Simulation summary

| crystal | symmetry | measured | method | remark | result |
|---|---|---|---|---|---|
| LiCd13Ti6Cl38 | P1 | - | r²SCAN+U+rVV10 | the magnetic order is undecided | total magnetic moment per atom 0.07 μ_B/atom |
| Lu3H3Te2Se | P3m1 | - | vdW-DF-cx | - | volume per atom 17.0 Å^3/atom |
| Pd2IBrCl2 | P1 | - | r²SCAN+rVV10 | - | total magnetic moment per atom 0.00 μ_B/atom |
| C2N3Br3 | P21 | - | r²SCAN+D4 | - | E_f 0.34 eV per atom |
| La(AsF6)F2 | C2/c | - | r2SCAN meta-GGA | - | calculated smallest direct band-gap energy E_g,dir 6.08 eV |
| potassium calcium indium arsenide (KCaInAs2) | I-4m2 | - | HSEsol | - | volume per atom 29.6 Å^3/atom |
| barium sulfide (BaS) | P63/mmc | BaS (Fm-3m): volume 32.58 Å³/atom (diffraction) | r2SCAN meta-GGA | - | volume per atom 33.3 Å^3/atom |
| iron oxide (Fe3O4) | C2/m | Fe3O4 (Fd-3m): density 5.18 g/cm³ (298 K) | r²SCAN+U | - | theoretical density 5.07 g/cm^3; ΔE vs. competing phases 9 meV/atom |